Relaxed structures from a DFT study of P on O's site in PbTiO3 (P4mm)

They can include metastable forms and reference structures, such as a clean host or a free molecule. Learned potentials proposed many of the starting structures, and made any amorphous part.

A periodic cell (O35PPb12Ti12, charge +6, atomic moments summing to 0.8 μB), relaxed in r2SCAN with forces of up to 0.14 eV/Å left:
60
Lattice="7.6846 -3.8423 4.4826 3.8423 7.6846 -4.4826 -3.8423 7.6846 4.4826" pbc="T T T"
O 3.79 5.783 -2.662
Ti 5.765 5.719 -2.256
Ti 1.903 5.763 -2.195
O 1.835 9.589 -0.66
O 5.736 5.757 -0.492
O 1.898 1.977 -0.308
O 1.873 5.799 -0.35
Pb 4.015 3.852 -0.079
Pb 3.883 7.787 -0.028
Pb 0.159 7.989 -0.024
Pb 3.29 11.486 -0.026
Pb 7.757 3.806 0.077
Pb -0.155 11.526 0.183
O 5.711 7.743 1.537
O 5.733 -0.081 1.56
O -0.007 2.001 1.647
O 3.78 2.002 1.604
O 3.771 5.667 1.589
O 7.682 5.776 1.56
Ti 1.892 1.741 1.655
O 7.721 1.87 1.687
O 5.769 3.836 1.693
O 9.574 3.811 1.742
O 0.006 5.653 1.672
Ti 1.881 5.947 1.674
O 3.807 9.651 1.7
O 1.908 -0.032 1.751
O 1.911 7.727 1.751
O -0.021 9.599 1.795
O 1.824 11.519 1.848
Ti 5.774 1.884 1.905
Ti 5.791 5.804 1.911
Ti 9.594 5.771 2.017
Ti 5.762 9.538 2.083
Ti 1.935 9.65 2.287
Ti -1.951 9.604 2.354
O 1.847 2.565 3.53
O 1.857 5.186 3.564
O 5.74 1.742 3.706
O 5.835 5.91 3.713
O 5.803 9.591 3.84
O 5.751 -1.914 3.881
O -2.028 5.718 3.957
O 1.935 9.604 4.051
P 2.33 3.864 4.193
Pb 4.825 3.836 4.319
Pb 7.445 0.091 4.41
Pb 3.886 0.034 4.48
Pb 0.008 7.511 4.474
Pb 7.554 11.344 4.521
Pb 3.969 7.64 4.6
O 1.894 3.85 5.696
O 5.702 0.018 6.12
O 3.826 1.979 6.115
O -0.023 5.712 6.185
O 3.877 5.727 6.227
O 5.75 7.679 6.33
O 5.829 3.859 6.452
Ti 1.927 5.81 6.608
Ti 5.698 1.91 6.667

A periodic cell (O35PPb12Ti12, charge +7), relaxed in r2SCAN with forces of up to 0.26 eV/Å left:
60
Lattice="7.6846 -3.8423 4.4826 3.8423 7.6846 -4.4826 -3.8423 7.6846 4.4826" pbc="T T T"
O 3.822 5.841 -2.691
Ti 5.628 5.696 -2.295
O 1.918 9.682 -0.556
O 5.69 5.664 -0.534
O 1.909 1.949 -0.39
O 1.922 5.782 -0.448
Pb 3.714 11.541 -0.073
Pb 3.961 3.999 -0.008
Pb 7.665 3.898 0.09
Pb 3.786 7.681 0.079
Pb 0.01 7.79 0.098
Pb -0.052 11.52 0.094
Pb 7.685 7.669 0.391
Ti 1.783 2.042 1.462
O 3.838 5.846 1.694
O 7.648 5.825 1.704
O 5.795 7.743 1.657
O 3.867 9.593 1.654
O 2.04 11.597 1.675
O 0.017 1.865 1.791
O 7.635 1.854 1.849
O 1.995 3.801 1.826
O 9.534 3.84 1.777
O 5.669 3.893 1.793
O -0.023 5.801 1.776
O 1.85 7.734 1.762
O -0.028 9.669 1.833
O 3.811 1.662 1.942
O 5.431 0.064 2.047
O 2.188 0.084 2.05
Ti 1.963 5.755 2.111
Ti 1.988 9.668 2.137
P 3.813 0.071 2.223
Ti 9.592 5.73 2.165
Ti 5.704 5.827 2.195
Ti 5.699 9.656 2.212
Ti 9.569 1.947 2.267
Ti 5.856 2.112 2.279
Pb 0.166 7.639 3.69
O -1.89 5.775 3.907
O 1.89 5.862 3.885
O 1.941 9.632 3.901
O 5.797 -2.04 3.984
O 5.808 2.065 4.044
O 5.703 5.871 3.962
O 5.733 9.639 3.976
Pb 7.486 0.236 4.483
Pb 3.882 7.74 4.546
Pb 7.474 11.403 4.501
Pb 3.901 3.945 4.596
O 5.705 0.018 6.137
O 3.777 1.942 6.126
O 1.834 3.879 6.204
O 5.723 3.942 6.302
O 3.817 5.88 6.257
O 5.766 7.725 6.267
O -0.03 6.172 6.378
Ti 5.721 1.991 6.625
Ti 2.014 5.667 6.711
Ti 5.757 5.87 6.697

A periodic cell (O35PPb12Ti12, charge +6, atomic moments summing to 0.7 μB), relaxed in r2SCAN with forces of up to 0.17 eV/Å left:
60
Lattice="7.6846 -3.8423 4.4826 3.8423 7.6846 -4.4826 -3.8423 7.6846 4.4826" pbc="T T T"
O 3.827 5.83 -2.728
Ti 5.651 5.714 -2.357
O 5.715 5.695 -0.592
O 1.897 1.966 -0.458
O 1.948 5.789 -0.467
O 1.962 9.651 -0.501
Pb 11.309 3.751 0.024
Pb 3.987 4.009 -0.024
Pb 7.656 3.926 0.134
Pb 3.819 7.67 0.11
Pb 0.015 7.76 0.092
Pb -0.045 11.53 0.103
Pb 7.643 7.666 0.445
Ti 1.796 2.034 1.395
O 3.883 9.619 1.631
O 2.038 11.602 1.639
O 3.853 5.811 1.683
O 1.888 7.73 1.735
O 3.813 1.674 1.808
O 0.028 1.853 1.768
O 1.984 3.802 1.776
O 9.557 3.848 1.786
O 5.647 3.883 1.802
O -0.014 5.822 1.757
O -0.016 9.666 1.792
O 2.179 0.071 1.861
O 5.463 0.066 1.893
O 7.628 1.871 1.863
O 7.636 5.767 1.863
O 5.72 7.725 1.882
Ti 1.976 5.74 2.084
Ti 2.012 9.674 2.091
P 3.818 0.066 2.162
Ti 9.572 1.955 2.247
Ti 9.596 5.747 2.222
Ti 5.827 2.096 2.265
Ti 5.709 5.817 2.301
Ti 5.696 9.65 2.288
Pb 0.182 7.652 3.66
O -1.865 5.794 3.949
O 1.904 5.843 3.855
O 1.966 9.651 3.855
O 5.751 -1.98 3.99
O 5.756 2.023 4.033
O 5.659 5.8 4.073
O 5.673 9.685 4.052
Pb -0.07 3.869 4.423
Pb 7.457 0.224 4.508
Pb 3.879 3.915 4.641
Pb 3.846 7.756 4.565
O 5.758 0.017 6.248
O 1.804 3.893 6.241
O 5.761 7.729 6.243
O 3.766 2 6.298
O 5.734 3.926 6.284
O 3.799 5.864 6.257
O -0.012 6.145 6.256
Ti 5.752 5.858 6.628
Ti 5.712 1.97 6.673
Ti 1.987 5.689 6.712

A periodic cell (O35PPb12Ti12, charge +7), relaxed in r2SCAN with forces of up to 0.16 eV/Å left:
60
Lattice="7.6846 -3.8423 4.4826 3.8423 7.6846 -4.4826 -3.8423 7.6846 4.4826" pbc="T T T"
O 3.915 5.759 -2.671
O 7.102 6.24 -1.821
O 1.91 2.131 -0.473
O 1.931 5.638 -0.516
O 2.043 9.545 -0.455
Pb 11.259 3.807 0.023
Pb 3.885 3.907 -0.037
Pb 3.872 7.601 0.019
Pb -0.003 7.673 0.085
Pb 7.61 3.774 0.187
Pb 7.679 7.581 0.602
O 2.394 -0.073 0.998
O 3.919 1.699 1.424
Ti 1.841 13.324 1.441
Ti 1.825 2.021 1.504
O 3.995 9.504 1.455
O 1.96 7.662 1.611
O 2.193 11.54 1.592
O 1.984 3.801 1.748
O 3.9 5.743 1.653
O -0.031 5.797 1.744
O 0.056 1.745 1.815
O 9.543 3.746 1.808
O 0.004 9.61 1.765
O 7.529 1.743 1.906
O 5.643 3.823 1.852
Ti 2.092 9.619 1.925
O 7.626 5.655 2.096
Ti 2 5.757 2.079
O 5.751 7.633 2.12
O 5.075 -0.089 2.169
P 3.462 0.14 2.171
Ti 9.526 1.857 2.205
Ti 5.711 2.038 2.322
Ti 9.58 5.663 2.261
Ti 5.701 9.584 2.35
Ti 5.674 5.72 2.439
O 2.557 0.976 3.181
Pb 0.254 7.858 3.658
O 2.14 9.588 3.692
O 1.906 5.827 3.836
O -1.793 5.582 4.017
O 5.632 1.992 4.105
O 5.538 9.679 4.118
O 5.767 -2.062 4.209
O 5.565 5.669 4.222
Pb 0.098 3.677 4.287
Pb 7.493 0.176 4.52
Pb 7.521 7.49 4.514
Pb 3.792 7.69 4.572
Pb 3.812 3.842 4.758
O 5.754 7.668 6.16
O 5.826 -0.048 6.379
O 3.766 1.953 6.421
O 1.69 3.904 6.395
O 5.692 3.869 6.433
O 3.682 5.875 6.457
Ti 5.768 1.907 6.696
Ti 5.697 5.81 6.669
Ti 1.895 5.674 6.921

A periodic cell (O35PPb12Ti12, charge +5), relaxed in r2SCAN with forces of up to 0.39 eV/Å left:
60
Lattice="7.6846 -3.8423 4.4826 3.8423 7.6846 -4.4826 -3.8423 7.6846 4.4826" pbc="T T T"
O 3.937 5.911 -2.75
Ti 5.846 5.778 -2.371
Ti 2.117 5.794 -2.084
O 1.966 7.703 -2.115
Ti 1.845 9.633 -2.05
O 5.839 5.703 -0.593
O 2.116 5.563 -0.322
O 1.899 9.763 -0.305
Pb 10.403 3.915 -0.061
Pb 7.359 3.846 0.016
Pb -0.004 3.77 0.146
Pb 3.884 3.875 0.066
Pb 3.923 7.638 0.114
Pb 7.768 7.587 0.124
Pb 0.182 7.7 0.072
Pb 0.015 11.721 0.051
O 2.089 0.224 1.366
O 5.66 0.286 1.639
O 0.069 9.603 1.636
O 3.909 9.655 1.567
O 0.111 5.687 1.741
O 3.955 5.678 1.706
O 5.794 7.616 1.712
O 2.013 7.657 1.731
O 2.003 11.657 1.66
O 2.165 3.639 1.799
O 5.685 3.66 1.832
O 7.678 5.676 1.796
O 7.895 1.917 1.866
O -0.093 1.95 1.899
Ti 5.806 9.595 1.947
Ti 2.006 9.69 1.923
Ti 2.027 5.73 2.066
Ti 1.663 1.954 2.312
Ti 5.804 5.804 2.27
Ti 6.154 1.92 2.386
O 5.809 -1.547 3.739
O -1.792 9.141 3.7
O 5.804 9.417 3.725
O 2.055 9.73 3.724
O -1.818 6.467 3.776
O 2.021 5.786 3.869
O 1.97 1.857 4.046
O 5.804 5.93 4.059
Pb 0.607 7.756 4.088
O 5.957 1.76 4.182
P -2.383 7.83 4.356
Pb 3.789 3.928 4.514
Pb 4.055 7.866 4.493
Pb 0.073 3.969 4.578
O 5.816 3.878 5.89
O 3.91 1.964 6.133
O 0.039 5.891 6.085
O 3.888 5.895 6.097
O 1.975 3.937 6.246
O 5.93 7.726 6.229
O 5.747 0.031 6.344
Ti 5.799 1.991 6.313
Ti 5.826 5.793 6.258
Ti 1.939 5.945 6.47

A periodic cell (O35PPb12Ti12, charge +4, atomic moments summing to 0.7 μB), relaxed in r2SCAN with forces of up to 0.20 eV/Å left:
60
Lattice="7.6846 -3.8423 4.4826 3.8423 7.6846 -4.4826 -3.8423 7.6846 4.4826" pbc="T T T"
O 3.725 5.798 -2.951
O 5.81 6.095 -1.094
O 1.882 5.787 -0.639
O 1.976 1.969 -0.528
O 1.95 9.508 -0.549
Pb 3.844 3.878 0.016
Pb 7.66 3.875 0.048
Pb 3.831 7.668 0.038
Pb -0.02 3.922 0.076
Pb -0.014 7.635 0.056
Pb 7.865 7.815 0.444
Ti 1.626 13.176 1.436
O 3.852 1.959 1.548
O 1.979 11.447 1.546
O 5.795 0.064 1.621
O 7.64 1.99 1.644
O 5.746 3.897 1.638
O 9.576 3.876 1.608
O 3.86 5.801 1.648
O 3.866 9.588 1.581
O 0.097 1.8 1.706
O 1.931 3.903 1.672
O 1.909 7.671 1.667
O 5.807 7.711 1.731
O -0.003 9.623 1.652
O 0.001 5.797 1.754
O 7.699 5.806 1.763
Ti 1.949 9.561 2.01
Ti 9.505 1.937 2.08
Ti 5.742 1.954 2.119
Ti 1.979 2.089 2.068
Ti 5.72 9.644 2.138
Ti 9.641 5.716 2.182
Ti 1.96 5.807 2.153
Ti 5.745 5.759 2.162
Ti -1.854 5.859 2.264
P 2.868 -0.53 2.617
O 1.976 2.045 3.842
O 1.94 9.615 3.784
O 5.819 -1.855 3.868
O 5.745 1.926 3.89
O 1.938 5.817 3.92
O 5.747 5.752 3.933
O 5.649 9.683 3.888
O -1.867 5.9 4.081
Pb 0.246 7.877 4.25
Pb 7.468 -3.68 4.391
Pb 0.177 3.685 4.398
Pb 7.437 7.448 4.379
Pb 3.84 7.737 4.528
Pb 3.892 3.86 4.605
O 5.738 7.698 6.135
O 1.825 3.93 6.161
O 3.866 5.764 6.23
O 5.844 0.032 6.331
O 3.884 1.987 6.299
O 5.787 3.859 6.265
O -0.073 6.12 6.271
Ti 2.015 5.84 6.578
Ti 5.788 5.803 6.668

A periodic cell (O35PPb12Ti12, charge +3), relaxed in r2SCAN with forces of up to 0.20 eV/Å left:
60
Lattice="7.6846 -3.8423 4.4826 3.8423 7.6846 -4.4826 -3.8423 7.6846 4.4826" pbc="T T T"
O 3.824 5.759 -2.942
Ti 5.692 5.606 -2.507
O 5.635 5.771 -0.752
O 1.968 9.555 -0.682
O 1.977 5.826 -0.6
O 1.758 1.746 -0.417
Pb 3.785 7.645 -0.001
Pb 7.598 3.819 0.071
Pb 3.898 3.938 0.109
Pb -0.03 4.002 0.053
Pb 7.703 7.647 0.092
Pb -0.015 7.692 0.1
Pb 3.785 11.511 0.079
P 1.377 0.887 0.929
O 9.648 3.829 1.56
O 5.762 7.607 1.646
O 5.761 0.038 1.743
O 0.291 1.791 1.74
O 7.72 1.942 1.695
O 5.809 3.877 1.668
O 1.9 3.996 1.738
O 0.015 5.833 1.712
O 3.844 5.765 1.727
O 7.689 5.773 1.712
O 1.922 7.71 1.691
O 3.782 9.59 1.659
O 1.918 11.475 1.672
O -0.037 9.586 1.787
O 3.928 2.055 1.943
Ti 5.656 9.483 1.938
Ti 9.552 5.71 2.05
Ti 9.625 1.921 2.124
Ti 5.824 1.939 2.208
Ti 5.73 5.744 2.197
Ti 1.923 5.861 2.195
Ti 1.885 9.566 2.175
Ti 2.182 2.35 2.518
O 5.678 9.423 3.772
O 5.772 -1.902 3.926
O -1.896 5.694 3.938
O 1.921 9.587 3.94
O 5.897 1.926 3.976
O 5.76 5.769 3.974
O 1.858 5.892 3.974
Pb 7.19 11.152 4.023
O 1.937 1.886 4.247
Pb 0.258 7.626 4.528
Pb 7.593 7.585 4.51
Pb 3.895 7.71 4.599
Pb 3.879 3.865 4.724
O 5.898 -0.047 6.158
O 3.878 1.886 6.218
O 1.879 3.872 6.232
O 5.735 3.859 6.224
O 3.838 5.761 6.239
O -0.08 5.898 6.164
O 5.764 7.652 6.259
Ti 1.874 5.782 6.646
Ti 5.785 1.871 6.658
Ti 5.724 5.731 6.659

A periodic cell (O35PPb12Ti12, charge +3), relaxed in r2SCAN with forces of up to 0.24 eV/Å left:
60
Lattice="7.6846 -3.8423 4.4826 3.8423 7.6846 -4.4826 -3.8423 7.6846 4.4826" pbc="T T T"
O 3.906 5.885 -2.775
Ti 5.814 5.655 -2.431
O 1.86 1.947 -0.56
O 5.774 5.661 -0.648
O 1.936 5.824 -0.564
O 1.962 9.556 -0.51
Pb 3.958 4.094 -0.051
Pb 3.9 11.482 0.043
Pb 7.637 3.875 0.128
Pb -0.026 7.745 0.123
Pb 3.831 7.742 0.109
Pb -0.039 11.528 0.123
Pb 7.724 7.599 0.387
Ti 1.629 2.255 1.269
O 5.731 0.01 1.624
O -0.13 1.927 1.58
O 3.653 1.682 1.729
O 5.602 3.815 1.724
O 9.577 3.86 1.695
O 1.96 3.994 1.675
O -0.046 5.823 1.723
O 3.849 5.825 1.685
O 1.889 7.732 1.724
O -0.02 9.63 1.706
O 3.854 9.609 1.701
O 1.931 11.517 1.668
O 7.645 1.93 1.789
O 7.624 5.685 1.853
O 5.765 7.684 1.87
Ti 5.751 1.928 2.089
Ti 1.932 5.822 2.114
Ti 9.602 1.97 2.159
Ti 9.56 5.749 2.221
Ti 1.918 9.608 2.155
Ti 5.735 9.611 2.243
Ti -1.951 5.819 2.283
Ti 5.698 5.767 2.277
P 2.639 0.654 2.549
O 2.013 1.651 3.632
O 5.651 -1.899 3.868
O 5.681 1.875 3.865
O 1.921 5.815 3.89
O 1.883 9.63 3.927
O 5.696 5.748 4.045
O -1.914 5.879 4.048
O 5.739 9.693 4.01
Pb 0.221 7.574 4.277
Pb 7.405 0.307 4.451
Pb 7.466 11.465 4.452
Pb 3.81 3.796 4.598
Pb 3.849 7.699 4.603
O -0.004 5.758 6.019
O 1.903 3.83 6.163
O 5.726 3.878 6.229
O 3.824 5.798 6.19
O 5.787 7.728 6.197
O 5.76 0.031 6.327
O 3.826 1.963 6.32
Ti 1.875 5.786 6.59
Ti 5.713 5.784 6.565

A periodic cell (O35PPb12Ti12, charge +1), relaxed in r2SCAN:
60
Lattice="7.6846 -3.8423 4.4826 3.8423 7.6846 -4.4826 -3.8423 7.6846 4.4826" pbc="T T T"
O 3.985 5.941 -2.745
Ti 5.802 5.598 -2.127
O 1.96 2.011 -0.788
O 2.006 5.737 -0.636
O 1.887 9.626 -0.586
O 5.683 5.567 -0.367
Pb 0.016 11.59 -0.016
Pb 3.792 3.826 0.051
Pb 7.712 3.776 0.104
Pb 3.854 7.701 0.104
Pb 7.636 7.672 0.143
Pb 3.789 11.604 0.174
O 9.617 3.851 1.647
O 0.016 5.75 1.594
O 1.917 7.705 1.621
O -0.001 9.578 1.556
O 5.695 -0.031 1.652
P 2.498 0.253 1.696
O 7.668 1.894 1.733
O 1.977 3.91 1.668
O 7.634 5.663 1.694
O 3.814 5.793 1.696
O 5.747 7.67 1.704
O 1.81 11.504 1.664
O -0.056 1.973 1.767
O 5.557 3.701 1.781
O 3.81 9.671 1.779
O 3.576 1.543 2.037
O 3.854 13.172 1.97
Ti 9.693 1.956 2.095
Ti 5.713 5.724 2.107
Ti 1.921 5.809 2.099
Ti 9.553 5.769 2.139
Ti 1.9 9.611 2.099
Ti 5.765 9.651 2.087
Ti 5.779 1.834 2.173
Ti 1.666 2.242 2.451
O -1.846 5.775 3.764
O 5.894 -1.919 3.92
O 5.82 1.807 3.94
O 1.843 5.799 3.868
O 5.76 5.771 3.876
Pb -0.04 7.657 3.88
O 1.8 9.586 3.871
O 5.84 9.695 3.868
O 1.775 2.043 4.214
Pb 7.67 -3.745 4.497
Pb 7.652 0.018 4.48
Pb 7.677 3.869 4.472
Pb 3.793 7.714 4.533
Pb 3.837 3.884 4.578
O 5.855 7.774 6.042
O 5.72 -0.033 6.127
O 3.849 1.899 6.122
O 5.761 3.846 6.087
O 3.847 5.835 6.062
O 2.033 3.876 6.187
Ti 5.769 5.83 6.434
Ti 5.757 1.9 6.485
Ti 1.908 5.784 6.635

A periodic cell (O35PPb12Ti12, charge +3), relaxed in r2SCAN with forces of up to 0.32 eV/Å left:
60
Lattice="7.6846 -3.8423 4.4826 3.8423 7.6846 -4.4826 -3.8423 7.6846 4.4826" pbc="T T T"
O 3.933 5.923 -2.701
Ti 5.709 5.61 -2.164
O 1.982 1.938 -0.719
O 1.998 9.638 -0.594
O 1.973 5.65 -0.55
O 5.721 5.601 -0.412
Pb 0.008 7.726 -0.001
Pb 0.045 3.832 0.062
Pb 3.845 3.769 0.089
Pb 3.837 7.691 0.06
Pb 7.67 3.79 0.162
Pb 7.663 7.623 0.261
O 0.01 9.667 1.53
O 0.015 5.77 1.554
O 1.971 7.7 1.556
P 3.621 -0.027 1.7
O 0.105 1.677 1.75
O 9.54 3.776 1.728
O 3.827 5.722 1.705
O 5.72 7.678 1.722
O 3.837 9.641 1.678
O 1.934 11.553 1.705
O 3.774 1.826 1.835
O 7.601 1.764 1.831
O 1.88 3.819 1.775
O 5.701 3.795 1.833
O 7.672 5.721 1.789
O 5.245 -0.012 2.1
Ti 9.627 5.718 2.135
Ti 1.94 5.796 2.072
Ti 1.949 9.61 2.058
Ti 5.732 9.615 2.087
Ti 9.628 1.9 2.183
Ti 5.716 5.769 2.166
Ti 1.86 2.048 2.316
Ti 5.781 1.982 2.319
Pb -0.048 7.713 3.598
O -1.832 5.838 3.75
O 1.855 5.887 3.834
O 1.876 9.567 3.825
O 5.687 5.87 3.936
O 5.761 9.655 3.866
O 5.835 -2.106 4.025
O 1.859 2.018 4.067
O 5.752 1.968 4.074
Pb -0.029 3.932 4.507
Pb 3.87 7.736 4.466
Pb 7.692 7.687 4.47
Pb 7.625 11.463 4.481
Pb 3.816 3.883 4.56
O 5.692 3.915 6.077
O 5.836 7.76 6.058
O 5.84 -0.059 6.172
O 3.825 1.914 6.155
O 1.909 3.892 6.194
O 3.752 5.974 6.207
O -0.048 5.827 6.316
Ti 5.756 1.907 6.466
Ti 5.747 5.842 6.488
Ti 1.958 5.678 6.744

A periodic cell (O35PPb12Ti12, charge +5), relaxed in r2SCAN with forces of up to 0.14 eV/Å left:
60
Lattice="7.6846 -3.8423 4.4826 3.8423 7.6846 -4.4826 -3.8423 7.6846 4.4826" pbc="T T T"
O 3.828 5.828 -2.783
Ti 5.67 5.732 -2.429
O 5.74 5.706 -0.658
O 1.9 1.975 -0.512
O 1.983 5.809 -0.501
O 1.991 9.626 -0.477
Pb 11.309 3.779 0.025
Pb 4.012 4.011 -0.04
Pb 0.019 7.736 0.093
Pb 3.839 7.658 0.114
Pb -0.036 11.527 0.098
Pb 7.632 3.947 0.165
Pb 7.605 7.669 0.472
Ti 1.814 2.019 1.344
O 3.902 9.633 1.605
O 2.03 11.596 1.602
O 3.816 1.693 1.713
O 0.025 1.861 1.733
O 1.986 3.804 1.724
O -0.009 5.834 1.747
O 3.868 5.791 1.658
O 1.919 7.716 1.709
O -0.002 9.652 1.749
O 2.149 0.07 1.757
O 5.509 0.07 1.784
O 5.633 3.872 1.802
O 9.565 3.86 1.778
O 7.623 1.888 1.876
O 7.62 5.717 1.968
Ti 2.026 9.666 2.047
Ti 1.981 5.721 2.061
O 5.647 7.711 2.082
P 3.814 0.071 2.23
Ti 9.571 1.958 2.209
Ti 9.599 5.753 2.247
Ti 5.802 2.075 2.256
Ti 5.691 9.642 2.348
Ti 5.706 5.807 2.374
Pb 0.211 7.659 3.722
O 1.928 5.836 3.828
O 1.994 9.658 3.812
O 5.693 -1.902 4.001
O 5.709 1.983 4.03
O -1.846 5.811 3.986
O 5.62 9.728 4.114
O 5.62 5.736 4.151
Pb 7.442 0.209 4.527
Pb -0.018 3.883 4.454
Pb 3.82 7.764 4.589
Pb 3.864 3.895 4.68
O 0 6.126 6.157
O 5.768 7.728 6.218
O 5.785 0.022 6.305
O 1.778 3.909 6.285
O 5.739 3.912 6.279
O 3.793 5.849 6.27
O 3.757 2.047 6.425
Ti 5.76 5.85 6.586
Ti 5.712 1.965 6.715
Ti 1.961 5.716 6.714

A periodic cell (O68PPb23Ti23, charge -1), relaxed in r2SCAN:
115
Lattice="-11.5269 3.8423 0 0 -11.5269 4.4826 -3.8423 7.6846 8.9651" pbc="T T T"
Pb -11.492 3.841 0.067
O -9.596 -0.177 1.524
O -3.802 -1.931 1.661
O -5.683 -0.048 1.652
O -1.801 -0.005 1.716
O -3.839 1.914 1.691
O -11.527 1.661 1.77
O -7.671 1.66 1.781
P -9.604 3.836 1.927
Ti -9.594 -2.004 2.108
Ti -1.879 -1.957 2.138
Ti -5.728 -1.935 2.124
Ti -5.785 1.889 2.134
Ti -1.893 1.943 2.154
Ti -9.595 1.574 2.285
O -1.952 -5.781 3.914
O -9.59 -5.706 3.863
O -5.784 -5.729 3.92
O -1.912 -1.951 3.899
O -9.596 -1.898 3.86
O -5.721 -1.931 3.885
O -5.751 1.888 3.896
O -1.921 1.92 3.915
O -9.61 1.618 4.054
O -9.601 6.047 4.079
Pb -11.516 3.838 4.541
Pb -7.716 -7.688 4.557
Pb -3.869 -7.68 4.635
Pb -11.563 -3.795 4.59
Pb -7.654 -3.795 4.579
Pb -3.853 -3.843 4.604
Pb -11.579 -0.034 4.618
Pb -7.646 -0.035 4.603
Pb -3.829 -0.012 4.575
Pb -7.678 3.838 4.554
Pb -3.852 3.826 4.591
O -9.606 -3.68 6.057
O -7.669 1.908 6.15
O -13.434 3.83 6.149
O -9.602 3.841 6.076
O -5.885 -7.688 6.22
O -1.998 -7.649 6.191
O -3.882 -5.772 6.193
O -5.689 -3.803 6.184
O -1.966 -3.847 6.198
O -11.555 -1.905 6.238
O -7.659 -1.91 6.217
O -3.825 -1.887 6.171
O -9.6 -0.008 6.223
O -5.737 -0.005 6.17
O -11.536 1.894 6.169
O -3.841 1.904 6.155
O -5.743 3.833 6.177
O -11.524 5.775 6.166
O -7.662 5.764 6.175
O -13.47 7.672 6.168
O -11.535 -5.524 6.276
O -7.68 -5.516 6.275
Ti -1.921 -1.921 6.63
Ti -9.604 1.922 6.567
Ti -5.764 1.908 6.61
Ti -13.443 5.735 6.6
Ti -9.592 5.781 6.571
Ti -5.755 5.754 6.639
Ti -1.956 -5.761 6.665
Ti -5.802 -5.736 6.657
Ti -9.606 -1.856 6.67
Ti -5.744 -1.916 6.651
Ti -9.602 -5.437 6.793
O -9.6 1.948 8.33
O -9.582 5.714 8.336
O -13.457 9.554 8.348
O -5.767 -5.744 8.416
O -13.486 -1.911 8.426
O -9.599 -1.933 8.431
O -5.739 -1.912 8.412
O -13.448 1.92 8.389
O -5.777 1.89 8.371
O -13.443 5.692 8.351
O -5.743 5.713 8.399
Pb -11.486 3.824 9.035
Pb -3.867 3.781 9.035
Pb -11.48 7.626 9.026
Pb -11.549 -3.807 9.106
Pb -7.648 -3.796 9.13
Pb -3.85 -3.841 9.088
Pb -11.518 0.009 9.086
Pb -7.69 0.004 9.094
Pb -3.864 -0.018 9.054
Pb -7.677 3.829 9.056
Pb -7.644 7.679 9.092
O -3.851 -5.76 10.641
O -13.447 0 10.649
O -11.511 1.927 10.631
O -13.435 3.812 10.597
O -9.564 3.825 10.636
O -5.824 3.783 10.642
O -11.486 5.72 10.639
O -9.597 -3.809 10.736
O -5.757 -3.83 10.708
O -11.526 -1.912 10.673
O -7.68 -1.896 10.717
O -3.845 -1.909 10.663
O -9.617 0.004 10.661
O -5.77 -0.012 10.652
O -7.702 1.873 10.655
O -3.859 1.875 10.661
Ti -13.458 -1.938 11.085
Ti -9.607 -1.91 11.149
Ti -13.443 1.916 11.082
Ti -9.607 1.924 11.125
Ti -5.778 1.906 11.116
Ti -5.753 -1.905 11.152
O -9.623 -1.925 12.912
O -5.741 -1.865 12.914
